Relaxed structures from a DFT study of Sn on Si's site in Si2CN4 (Aea2)

They can include metastable forms and reference structures, such as a clean host or a free molecule. Learned potentials proposed many of the starting structures, and made any amorphous part.

A periodic cell (C12N48Si23Sn), relaxed in r2SCAN with forces of up to 0.17 eV/Å left:
84
Lattice="10.9346 0 0 5.4673 -6.963 -7.2743 5.4673 6.963 -7.2743" pbc="T T T"
C 16.361 0.052 -14.357
C 10.783 -0.211 -14.104
N 19.34 -1.182 -11.926
N 13.818 -1.142 -11.946
C 19.117 0.002 -11.911
C 13.677 0.047 -11.807
N 18.882 1.18 -11.834
N 13.528 1.231 -11.609
Si 7.723 -4.199 -9.781
Si 15.905 -2.837 -9.751
Si 13.171 -4.104 -9.708
Si 10.41 -2.79 -9.72
Si 16.938 2.764 -9.739
Si 11.473 2.859 -9.726
Si 8.698 4.096 -9.685
Si 14.245 4.188 -9.692
N 10.693 -1.146 -9.459
C 16.458 -0.059 -9.485
C 10.918 0.039 -9.488
N 16.539 1.14 -9.522
N 11.136 1.224 -9.456
N 16.382 -1.261 -9.382
N 17.08 -3.945 -9.165
N 11.657 -3.724 -8.968
N 8.901 -3.212 -8.975
N 7.514 3.077 -8.956
N 12.982 3.252 -8.979
N 15.734 3.714 -8.965
N 10.239 3.8 -8.969
N 14.404 -3.16 -8.947
Si 11.485 -4.102 -7.295
Si 8.765 -2.877 -7.284
Si 14.148 -2.716 -7.288
Si 7.709 2.73 -7.28
Si 13.14 2.884 -7.309
Si 15.937 4.02 -7.298
Si 10.392 4.183 -7.306
Sn 5.877 -4.349 -7.232
N 13.546 -1.148 -7.176
C 13.538 0.058 -7.132
N 5.57 5.599 -7.066
N 10.719 5.822 -7.062
N 11.057 -5.716 -7.048
N 8.236 -1.288 -7.013
C 8.206 -0.082 -7.043
N 8.172 1.126 -7.011
N 13.507 1.259 -7.038
N 11.636 3.253 -6.559
N 8.881 3.784 -6.561
N 14.395 3.81 -6.569
N 5.065 -6.022 -6.51
N 7.694 -3.946 -6.479
N 13.005 -3.786 -6.545
N 10.308 -3.091 -6.545
N 15.64 -2.89 -6.471
N 6.175 3.014 -6.532
Si 13.139 -4.148 -4.868
Si 10.441 -2.762 -4.859
Si 11.478 2.873 -4.893
Si 8.738 4.19 -4.896
Si 14.236 4.156 -4.897
Si 7.728 -4.125 -4.787
Si 4.898 -2.731 -4.788
Si 6.035 2.811 -4.832
N 11.055 1.254 -4.666
N 10.846 -1.147 -4.572
C 10.953 0.053 -4.649
C 5.455 0.035 -4.42
N 5.712 1.209 -4.433
N 5.193 -1.138 -4.319
N 13.028 3.165 -4.171
N 10.263 3.867 -4.163
N 11.626 -3.779 -4.123
N 6.162 -3.735 -4.135
N 3.403 -3.203 -4.079
N 8.918 -3.085 -4.1
N 7.548 3.222 -4.109
N 4.81 3.811 -4.129
C 2.729 -0.06 -2.214
C 8.278 0.041 -2.159
N 2.672 1.147 -2.223
N 8.054 1.225 -2.178
N 2.776 -1.261 -2.135
N 8.517 -1.139 -2.075

A periodic cell (C12N48Si23Sn, charge +2), relaxed in r2SCAN with forces of up to 0.27 eV/Å left:
84
Lattice="10.9346 0 0 5.4673 -6.963 -7.2743 5.4673 6.963 -7.2743" pbc="T T T"
C 16.32 -0.032 -14.316
C 11.861 0.133 -14.114
N 18.937 1.267 -12.068
N 13.626 -1.357 -11.958
C 19.144 0.095 -11.876
N 19.364 -1.076 -11.656
C 13.598 -0.18 -11.701
N 13.532 1 -11.412
N 11.586 3.018 -11.357
Si 7.63 -4.224 -9.854
Si 15.901 -2.625 -9.854
Si 10.387 -2.854 -9.657
Si 16.891 2.931 -9.715
Si 8.707 4.083 -9.665
Si 14.231 4.238 -9.734
Si 13.21 -4.081 -9.633
N 16.296 -1.022 -9.639
C 16.293 0.182 -9.563
Si 11.486 2.772 -9.636
N 16.271 1.38 -9.436
N 10.669 -1.223 -9.275
C 10.952 -0.043 -9.294
N 17.049 -3.733 -9.197
N 11.242 1.133 -9.244
N 11.651 -3.838 -8.951
N 8.869 -3.401 -8.978
N 7.496 3.055 -8.953
N 10.237 3.741 -8.954
N 14.401 -2.999 -8.922
N 13.002 3.353 -8.949
N 15.78 4.047 -8.94
Sn 15.865 -4.602 -7.842
Si 11.434 -4.187 -7.27
Si 8.55 -3.162 -7.313
Si 7.625 2.56 -7.3
Si 13.243 3.088 -7.263
Si 10.336 4.118 -7.284
Si 14.084 -2.53 -7.225
Si 16.033 4.311 -7.244
C 7.874 -0.368 -7.057
N 7.782 0.848 -7.093
N 11.257 -5.852 -7.04
N 7.934 -1.591 -6.979
N 13.751 -0.914 -7.019
C 13.748 0.299 -7.012
N 13.762 1.5 -6.951
N 10.449 5.793 -7.002
N 5.859 6.027 -6.955
N 6.625 -5.549 -6.903
N 10.097 -3.334 -6.554
N 11.69 3.328 -6.565
N 8.88 3.502 -6.55
N 14.452 4.164 -6.551
N 7.623 -4.571 -6.457
N 12.885 -3.586 -6.539
N 15.56 -3.108 -6.488
N 6.172 3.173 -6.495
Si 13.092 -4.044 -4.876
Si 10.32 -2.795 -4.928
Si 11.491 2.874 -4.923
Si 8.685 4.001 -4.918
Si 4.94 -2.884 -4.808
N 10.587 -1.131 -4.793
C 10.859 0.049 -4.792
Si 5.975 2.755 -4.806
Si 14.259 4.296 -4.827
Si 7.673 -4.405 -4.683
N 11.107 1.231 -4.743
N 5.402 -1.27 -4.555
C 5.455 -0.063 -4.596
N 5.511 1.147 -4.575
N 13.031 3.239 -4.221
N 10.23 3.843 -4.201
N 11.586 -3.668 -4.115
N 3.405 -3.178 -4.069
N 8.837 -3.219 -4.111
N 7.547 3.001 -4.057
N 4.825 3.83 -4.084
N 2.329 1.069 -2.413
N 8.462 -0.996 -2.276
C 2.603 -0.099 -2.279
N 2.821 -1.27 -2.074
C 8.514 0.16 -2.03
N 8.616 1.389 -1.741

A periodic cell (C12N48Si23Sn, charge -2), relaxed in r2SCAN with forces of up to 0.16 eV/Å left:
84
Lattice="10.9346 0 0 5.4673 -6.963 -7.2743 5.4673 6.963 -7.2743" pbc="T T T"
C 16.365 0.039 -14.382
C 10.942 -0.517 -13.245
N 10.967 0.261 -12.344
N 13.821 -1.142 -11.965
N 19.178 -1.224 -11.866
C 19.05 -0.024 -11.921
N 18.837 1.162 -11.914
C 13.732 0.054 -11.824
N 13.701 1.247 -11.62
Si 7.671 -4.128 -9.789
Si 15.903 -2.783 -9.755
Si 13.16 -4.092 -9.738
Si 10.401 -2.781 -9.738
Si 11.502 2.834 -9.733
Si 16.941 2.861 -9.738
Si 8.743 4.131 -9.729
Si 14.236 4.195 -9.724
N 10.706 -1.146 -9.456
N 16.145 -1.123 -9.49
C 10.937 0.038 -9.473
C 16.352 0.059 -9.508
N 16.542 1.251 -9.462
N 11.158 1.22 -9.358
N 17.125 -3.729 -9.154
N 11.646 -3.723 -8.994
N 8.912 -3.216 -8.995
N 14.384 -3.156 -8.987
N 7.531 3.159 -8.977
N 13.014 3.22 -8.982
N 10.268 3.803 -8.987
N 15.751 3.842 -8.98
Sn 5.755 -4.886 -7.352
Si 11.475 -4.095 -7.32
Si 8.689 -2.921 -7.297
Si 14.222 -2.778 -7.297
Si 7.68 2.761 -7.307
Si 13.16 2.859 -7.309
Si 10.399 4.165 -7.316
Si 15.935 4.182 -7.292
N 11.067 -5.73 -7.11
N 8.25 -1.276 -7.065
N 13.679 -1.169 -7.14
C 8.177 -0.074 -7.098
C 13.607 0.032 -7.109
N 8.108 1.137 -7.074
N 10.722 5.809 -7.058
N 13.517 1.234 -7.02
N 5.458 5.747 -7.029
N 12.991 -3.779 -6.569
N 10.277 -3.114 -6.576
N 6.155 3.073 -6.566
N 11.639 3.232 -6.571
N 8.887 3.769 -6.576
N 14.389 3.809 -6.58
N 7.629 -3.975 -6.526
N 15.681 -3.073 -6.53
Si 7.725 -4.157 -4.862
Si 13.143 -4.145 -4.892
Si 4.947 -2.826 -4.894
Si 10.416 -2.768 -4.896
Si 6.015 2.812 -4.876
Si 11.476 2.875 -4.891
Si 8.735 4.197 -4.913
Si 14.222 4.157 -4.913
C 10.92 0.06 -4.677
N 11.011 1.262 -4.656
N 10.818 -1.141 -4.645
C 5.46 0.004 -4.555
N 5.251 -1.181 -4.517
N 5.661 1.197 -4.517
N 13.044 3.122 -4.215
N 10.259 3.879 -4.182
N 6.197 -3.755 -4.121
N 11.637 -3.732 -4.138
N 3.442 -3.234 -4.107
N 8.911 -3.097 -4.127
N 7.534 3.213 -4.144
N 4.803 3.816 -4.147
C 2.717 -0.009 -2.251
N 2.89 -1.204 -2.227
N 8.358 -1.15 -2.17
C 8.203 0.043 -2.212
N 2.542 1.183 -2.221
N 8.027 1.236 -2.201

A periodic cell (C12N48Si23Sn, charge -1, atomic moments summing to 0.6 μB), relaxed in r2SCAN with forces of up to 0.29 eV/Å left:
84
Lattice="10.9346 0 0 5.4673 -6.963 -7.2743 5.4673 6.963 -7.2743" pbc="T T T"
C 16.354 0.038 -14.362
C 10.972 -0.344 -13.569
N 11.024 0.705 -12.955
N 13.744 -1.156 -11.962
N 19.301 -1.194 -11.889
C 19.098 -0.005 -11.924
N 18.866 1.175 -11.9
C 13.696 0.042 -11.805
N 13.659 1.232 -11.588
Si 7.687 -4.15 -9.788
Si 15.89 -2.792 -9.751
Si 13.16 -4.11 -9.721
Si 10.405 -2.796 -9.73
Si 11.488 2.848 -9.722
Si 16.942 2.832 -9.741
Si 8.722 4.118 -9.71
Si 14.232 4.182 -9.711
N 10.711 -1.153 -9.485
C 10.923 0.034 -9.495
C 16.381 0.027 -9.497
N 16.554 1.219 -9.488
N 16.2 -1.16 -9.44
N 11.128 1.221 -9.429
N 17.116 -3.773 -9.163
N 11.645 -3.737 -8.985
N 8.907 -3.217 -8.989
N 14.379 -3.152 -8.979
N 7.521 3.131 -8.963
N 13 3.217 -8.975
N 10.253 3.807 -8.978
N 15.74 3.788 -8.973
Sn 5.815 -4.703 -7.298
Si 11.466 -4.103 -7.312
Si 8.704 -2.917 -7.293
Si 14.191 -2.78 -7.296
Si 7.693 2.738 -7.295
Si 13.142 2.856 -7.304
Si 15.919 4.075 -7.291
Si 10.39 4.168 -7.308
N 11.064 -5.732 -7.079
N 13.702 -1.169 -7.107
C 8.176 -0.091 -7.081
C 13.609 0.031 -7.094
N 8.124 1.118 -7.062
N 8.23 -1.296 -7.043
N 13.499 1.231 -7.023
N 5.491 5.643 -7.033
N 10.703 5.81 -7.041
N 12.981 -3.785 -6.558
N 10.274 -3.115 -6.562
N 6.16 3.031 -6.551
N 11.629 3.232 -6.563
N 8.879 3.77 -6.564
N 14.379 3.798 -6.567
N 7.643 -3.985 -6.504
N 15.656 -3.089 -6.504
Si 13.14 -4.138 -4.883
Si 4.937 -2.818 -4.855
Si 10.419 -2.765 -4.883
Si 6.016 2.793 -4.855
Si 11.463 2.878 -4.886
Si 8.716 4.187 -4.901
Si 14.228 4.152 -4.9
Si 7.729 -4.157 -4.822
C 10.92 0.062 -4.662
N 10.815 -1.139 -4.628
N 11.017 1.264 -4.639
N 5.228 -1.181 -4.505
C 5.447 0.001 -4.531
N 5.656 1.19 -4.479
N 13.026 3.15 -4.198
N 10.25 3.891 -4.176
N 6.194 -3.746 -4.109
N 11.635 -3.743 -4.133
N 3.432 -3.222 -4.094
N 8.914 -3.098 -4.115
N 7.534 3.19 -4.127
N 4.807 3.808 -4.141
N 2.846 -1.225 -2.197
C 2.709 -0.027 -2.243
C 8.227 0.033 -2.183
N 2.56 1.17 -2.223
N 8.041 1.224 -2.163
N 8.411 -1.156 -2.137

A periodic cell (C12N48Si23Sn, charge +1, atomic moments summing to 0.7 μB), relaxed in r2SCAN with forces of up to 0.32 eV/Å left:
84
Lattice="10.9346 0 0 5.4673 -6.963 -7.2743 5.4673 6.963 -7.2743" pbc="T T T"
C 16.324 -0.002 -14.326
C 12.001 0.092 -14.079
N 13.691 -1.311 -11.997
N 18.914 1.271 -12.049
C 19.126 0.099 -11.874
N 19.343 -1.073 -11.664
C 13.631 -0.153 -11.675
N 11.613 3.045 -11.362
N 13.534 1.01 -11.331
Si 7.604 -4.216 -9.825
Si 15.886 -2.685 -9.808
Si 13.144 -4.079 -9.67
Si 10.345 -2.83 -9.656
Si 16.899 2.917 -9.708
Si 8.72 4.086 -9.67
Si 14.224 4.238 -9.724
N 16.258 -1.065 -9.581
Si 11.494 2.787 -9.643
C 16.296 0.142 -9.54
N 16.313 1.347 -9.451
N 10.587 -1.187 -9.29
C 10.898 -0.016 -9.305
N 11.203 1.155 -9.253
N 17.022 -3.791 -9.151
N 11.614 -3.771 -8.951
N 8.842 -3.384 -8.957
N 7.513 3.052 -8.952
N 10.252 3.763 -8.953
N 14.372 -3.054 -8.935
N 13.02 3.297 -8.946
N 15.787 4.039 -8.943
Sn 15.884 -4.762 -7.725
Si 11.448 -4.148 -7.276
Si 8.58 -3.156 -7.28
Si 7.637 2.58 -7.29
Si 13.253 3.06 -7.26
Si 10.359 4.136 -7.286
Si 16.047 4.353 -7.25
Si 14.127 -2.569 -7.243
N 13.783 -0.94 -7.068
N 7.798 0.862 -7.077
N 11.231 -5.814 -7.047
N 7.946 -1.578 -6.951
C 7.886 -0.357 -7.034
C 13.767 0.27 -7.021
N 10.474 5.813 -7.012
N 6.796 -5.609 -6.864
N 13.762 1.472 -6.921
N 5.915 6.02 -6.949
N 11.699 3.334 -6.559
N 12.906 -3.591 -6.535
N 10.144 -3.273 -6.546
N 15.604 -3.084 -6.508
N 6.167 3.178 -6.518
N 8.898 3.533 -6.549
N 14.455 4.149 -6.549
N 7.733 -4.59 -6.421
Si 13.113 -4.034 -4.877
Si 10.343 -2.792 -4.906
Si 11.488 2.884 -4.918
Si 8.692 4.028 -4.915
Si 4.958 -2.867 -4.835
N 10.598 -1.126 -4.759
C 10.864 0.055 -4.776
N 11.111 1.237 -4.75
Si 5.957 2.79 -4.831
Si 14.24 4.297 -4.829
Si 7.708 -4.405 -4.659
C 5.458 -0.039 -4.591
N 5.526 1.172 -4.584
N 5.391 -1.244 -4.538
N 13.015 3.245 -4.198
N 10.226 3.831 -4.181
N 11.613 -3.665 -4.105
N 3.431 -3.181 -4.07
N 8.872 -3.234 -4.097
N 7.504 3.088 -4.087
N 4.8 3.843 -4.083
N 2.372 1.076 -2.442
N 8.336 -1.073 -2.342
C 2.615 -0.095 -2.297
C 8.267 0.112 -2.201
N 2.816 -1.269 -2.089
N 8.269 1.319 -1.976

A periodic cell (C24N96Si47Sn), relaxed in r2SCAN:
168
Lattice="0 -13.9259 0 0 0 -14.5487 10.9346 -6.963 -7.2743" pbc="T T T"
C 10.769 -7.205 -21.368
N 10.521 -19.976 -21.064
N 10.155 -16.869 -21
Si 7.647 -18.091 -19.38
Si 8.765 -9.791 -19.407
Si 10.35 -16.687 -19.321
N 8.417 -8.16 -19.174
C 8.185 -6.977 -19.158
N 7.946 -5.8 -19.084
C 10.914 -13.922 -18.964
N 10.655 -15.095 -18.865
N 7.538 -10.749 -18.653
N 10.277 -10.151 -18.657
N 8.854 -17.14 -18.6
Si 7.698 -11.124 -16.981
Si 4.945 -9.817 -16.968
Si 10.422 -9.776 -16.98
Si 5.983 -4.178 -16.963
Si 8.695 -16.767 -16.936
C 10.932 -20.875 -16.75
N 8.262 -15.154 -16.651
C 8.184 -13.952 -16.722
N 8.102 -12.748 -16.735
N 5.293 -8.191 -16.675
N 10.781 -8.146 -16.725
C 5.444 -6.995 -16.72
N 5.59 -5.799 -16.7
N 7.496 -17.763 -16.205
N 10.235 -17.097 -16.222
N 6.179 -10.781 -16.23
N 3.43 -10.21 -16.226
N 8.908 -10.144 -16.229
N 4.774 -3.2 -16.214
Si 10.397 -16.744 -14.551
Si 8.754 -9.793 -14.55
Si 7.659 -18.094 -14.531
Si 4.927 -16.762 -14.542
Sn 0.404 -11.343 -14.493
Si 6.034 -11.125 -14.547
Si 3.295 -9.873 -14.538
Si 2.241 -4.257 -14.539
N 5.281 -15.13 -14.279
N 10.767 -15.119 -14.28
C 5.457 -13.938 -14.304
N 5.629 -12.743 -14.269
N 2.788 -8.277 -14.269
N 8.363 -8.175 -14.27
C 2.747 -7.071 -14.306
C 8.201 -6.98 -14.286
N 2.701 -5.865 -14.281
N 0.076 -1.399 -14.313
N 8.038 -5.787 -14.236
N 6.151 -17.718 -13.786
N 8.877 -17.105 -13.81
N 7.551 -10.779 -13.803
N 4.841 -10.119 -13.811
N 10.267 -10.145 -13.8
N 0.704 -3.977 -13.794
N 3.416 -3.223 -13.797
N 2.223 -10.941 -13.734
Si 8.73 -16.745 -12.136
Si 7.692 -11.109 -12.12
Si 4.962 -9.766 -12.13
Si 10.429 -9.798 -12.122
Si 0.564 -4.185 -12.092
Si 5.998 -4.134 -12.109
Si 3.272 -2.814 -12.132
Si 2.245 -11.131 -12.045
N 2.888 -15.111 -11.92
C 8.213 -13.926 -11.872
N 10.827 -8.18 -11.854
N 5.327 -8.142 -11.853
C 5.472 -6.946 -11.868
N 8.365 -15.121 -11.847
C 2.729 -13.924 -11.791
N 8.061 -12.731 -11.832
N 5.616 -5.75 -11.818
N 0.235 -5.786 -11.702
N 2.563 -12.74 -11.606
N 7.518 -17.707 -11.366
N 10.249 -17.111 -11.419
N 0.684 -10.722 -11.391
N 6.175 -10.739 -11.381
N 3.454 -10.119 -11.358
N 8.907 -10.133 -11.375
N 2.07 -3.774 -11.362
N 4.788 -3.151 -11.371
Si 7.673 -18.085 -9.693
Si 10.416 -16.815 -9.738
Si 4.946 -16.722 -9.694
Si 0.524 -11.091 -9.707
Si 6.016 -11.088 -9.704
Si 3.283 -9.757 -9.689
Si 8.776 -9.797 -9.693
Si 2.225 -4.128 -9.688
C 5.481 -13.904 -9.459
N 8.014 -5.797 -9.457
N 10.867 -15.227 -9.397
N 5.292 -15.093 -9.437
N 0.147 -12.716 -9.439
N 5.668 -12.714 -9.42
N 8.506 -8.156 -9.382
N 2.916 -8.135 -9.412
C 8.254 -6.978 -9.45
C 2.763 -6.94 -9.441
N 2.613 -5.746 -9.408
N 2.045 -10.724 -8.964
N 7.522 -10.717 -8.951
N 10.265 -10.263 -8.953
N 4.797 -10.129 -8.95
N 6.167 -17.687 -8.94
N 8.923 -17.162 -8.925
N 0.706 -3.773 -8.948
N 3.435 -3.154 -8.941
Si 8.665 -16.69 -7.271
Si 2.208 -11.094 -7.291
Si 7.678 -11.089 -7.281
Si 10.457 -9.942 -7.28
Si 4.951 -9.769 -7.278
Si 0.548 -4.146 -7.278
Si 5.99 -4.133 -7.264
Si 3.272 -2.803 -7.265
N 8.087 -15.112 -7.173
C 8.082 -13.909 -7.117
N 2.882 -15.11 -6.997
C 2.736 -13.914 -7.045
N 2.588 -12.718 -7.032
N 8.057 -12.71 -7.013
N 5.319 -8.146 -7.005
C 0.003 -6.964 -7.042
C 5.458 -6.95 -7.042
N 0.175 -5.771 -7.017
N 5.594 -5.753 -7.02
N 7.505 -17.723 -6.509
N 0.69 -10.749 -6.546
N 6.172 -10.729 -6.525
N 8.923 -10.163 -6.531
N 3.435 -10.131 -6.545
N 2.061 -3.787 -6.529
N 4.783 -3.157 -6.51
Si 0.544 -11.123 -4.875
Si 6.021 -11.105 -4.853
Si 3.288 -9.79 -4.869
Si 2.216 -4.162 -4.86
Si 4.931 -16.742 -4.828
C 5.474 -13.926 -4.605
N 0.174 -12.75 -4.613
N 5.638 -12.732 -4.606
N 2.901 -8.174 -4.581
C 2.753 -6.979 -4.622
N 2.604 -5.783 -4.601
C 0.032 -0.02 -4.627
N 5.309 -15.119 -4.543
N 2.084 -10.79 -4.156
N 6.134 -17.723 -4.084
N 4.797 -10.146 -4.103
N 0.698 -3.83 -4.107
N 3.416 -3.191 -4.091
Si 2.249 -11.183 -2.492
Si 0.553 -4.24 -2.442
Si 3.25 -2.879 -2.407
C 2.746 -13.999 -2.195
N 2.669 -12.795 -2.203
C 0.053 -7.065 -2.199
N 0.182 -5.869 -2.212
N 2.817 -15.199 -2.116
N 0.675 -10.932 -1.876
N 2.062 -3.894 -1.671

A periodic cell (C24N96Si47Sn, charge -2), relaxed in r2SCAN:
168
Lattice="0 -13.9259 0 0 0 -14.5487 10.9346 -6.963 -7.2743" pbc="T T T"
N 10.864 -8.214 -21.538
N 10.194 -17.072 -21.046
C 10.92 -7.53 -20.47
Si 7.658 -18.113 -19.405
Si 10.399 -16.795 -19.413
Si 8.72 -9.813 -19.408
C 8.102 -7.026 -19.162
C 10.912 -13.967 -19.069
N 8.216 -8.228 -19.115
N 7.902 -5.838 -19.145
N 10.713 -15.153 -19.031
N 7.525 -10.82 -18.656
N 10.239 -10.155 -18.655
N 8.885 -17.189 -18.624
Si 8.728 -16.793 -16.975
Si 7.674 -11.146 -16.977
Si 4.933 -9.804 -16.963
Si 10.396 -9.767 -16.988
Si 5.985 -4.161 -16.976
N 8.331 -15.164 -16.714
C 8.19 -13.967 -16.73
N 8.042 -12.77 -16.682
N 5.308 -8.175 -16.689
N 10.727 -8.148 -16.677
C 5.455 -6.98 -16.73
N 5.599 -5.783 -16.709
N 7.499 -17.746 -16.219
N 10.247 -17.125 -16.23
N 6.166 -10.769 -16.228
N 3.433 -10.191 -16.234
N 8.886 -10.165 -16.233
N 4.772 -3.189 -16.224
Si 10.391 -16.748 -14.565
Sn 0.292 -11.912 -14.583
Si 8.733 -9.791 -14.561
Si 7.652 -18.078 -14.545
Si 4.907 -16.756 -14.548
Si 6.001 -11.108 -14.546
Si 3.209 -9.909 -14.535
Si 2.199 -4.232 -14.542
N 5.259 -15.123 -14.286
N 10.739 -15.108 -14.314
C 5.446 -13.932 -14.313
C 10.915 -13.916 -14.334
N 5.644 -12.743 -14.282
N 2.798 -8.262 -14.291
N 8.341 -8.166 -14.306
C 2.712 -7.061 -14.334
C 8.181 -6.972 -14.314
N 2.64 -5.85 -14.321
N 8.015 -5.779 -14.257
N 6.141 -17.707 -13.798
N 8.874 -17.108 -13.818
N 2.148 -10.966 -13.771
N 7.526 -10.758 -13.804
N 4.802 -10.121 -13.821
N 10.246 -10.129 -13.799
N 0.67 -3.931 -13.805
N 3.401 -3.217 -13.8
N 0.041 -13.737 -12.278
Si 8.722 -16.73 -12.144
Si 2.24 -11.158 -12.109
Si 7.675 -11.09 -12.122
Si 4.93 -9.77 -12.145
Si 10.403 -9.757 -12.122
Si 0.518 -4.197 -12.116
Si 5.991 -4.132 -12.12
Si 3.243 -2.807 -12.135
C 10.923 -20.857 -11.908
N 2.93 -15.107 -11.872
N 8.298 -15.108 -11.917
C 8.177 -13.91 -11.903
N 5.336 -8.145 -11.882
N 10.776 -8.13 -11.879
C 5.474 -6.95 -11.895
C 2.805 -13.909 -11.773
N 8.051 -12.712 -11.834
N 5.618 -5.753 -11.846
N 0.171 -5.808 -11.749
N 2.755 -12.714 -11.602
N 7.508 -17.695 -11.379
N 10.238 -17.05 -11.415
N 0.713 -10.762 -11.365
N 6.158 -10.733 -11.384
N 3.427 -10.095 -11.374
N 8.891 -10.121 -11.372
N 2.033 -3.78 -11.374
N 4.763 -3.176 -11.38
Si 7.662 -18.056 -9.698
Si 10.416 -16.757 -9.705
Si 4.919 -16.726 -9.711
Si 0.55 -11.126 -9.705
Si 6.008 -11.09 -9.71
Si 3.276 -9.758 -9.707
Si 8.748 -9.77 -9.685
Si 2.195 -4.124 -9.7
N 5.272 -15.096 -9.456
N 10.672 -15.096 -9.453
C 5.457 -13.905 -9.474
C 10.876 -13.913 -9.478
N 8.332 -8.154 -9.451
C 8.165 -6.961 -9.473
N 7.969 -5.773 -9.452
C 0.002 -13.921 -9.433
N 5.643 -12.716 -9.431
N 2.924 -8.127 -9.408
C 2.749 -6.936 -9.443
N 2.582 -5.742 -9.409
N 0.209 -12.738 -9.318
N 6.142 -17.676 -8.957
N 8.892 -17.131 -8.951
N 7.522 -10.745 -8.958
N 4.796 -10.123 -8.959
N 0.683 -3.767 -8.95
N 2.058 -10.717 -8.949
N 10.254 -10.133 -8.939
N 3.408 -3.148 -8.949
Si 8.737 -16.761 -7.26
Si 2.209 -11.073 -7.279
Si 7.677 -11.123 -7.283
Si 4.962 -9.77 -7.286
Si 0.526 -4.131 -7.279
Si 5.981 -4.128 -7.285
Si 3.253 -2.794 -7.273
Si 10.438 -9.788 -7.245
N 8.207 -15.15 -7.099
C 8.118 -13.952 -7.089
C 5.452 -6.949 -7.061
N 5.549 -5.748 -7.057
N 2.871 -15.096 -7.003
C 2.734 -13.897 -7.036
N 8.007 -12.751 -7.023
N 2.601 -12.7 -7.006
N 5.346 -8.149 -7.007
N 0.152 -5.759 -7.022
N 3.443 -10.109 -6.55
N 7.487 -17.741 -6.528
N 6.16 -10.752 -6.53
N 0.69 -10.72 -6.537
N 8.894 -10.188 -6.523
N 2.039 -3.77 -6.528
N 4.767 -3.157 -6.527
Si 0.536 -11.067 -4.853
Si 6.003 -11.117 -4.856
Si 3.297 -9.774 -4.873
Si 2.189 -4.137 -4.851
Si 4.926 -16.753 -4.845
N 5.288 -15.126 -4.569
C 5.437 -13.931 -4.619
N 0.129 -12.698 -4.619
N 5.579 -12.736 -4.609
N 2.921 -8.148 -4.588
C 2.735 -6.958 -4.624
N 2.546 -5.768 -4.605
N 2.094 -10.763 -4.177
N 6.142 -17.717 -4.099
N 4.806 -10.127 -4.107
N 0.684 -3.763 -4.099
N 3.415 -3.192 -4.095
Si 2.195 -11.101 -2.481
Si 0.521 -4.142 -2.419
Si 3.248 -2.833 -2.413
N 2.883 -15.139 -2.163
C 2.726 -13.942 -2.227
N 2.583 -12.748 -2.244
N 0.129 -5.757 -2.178
N 0.705 -10.751 -1.843
N 2.046 -3.822 -1.67
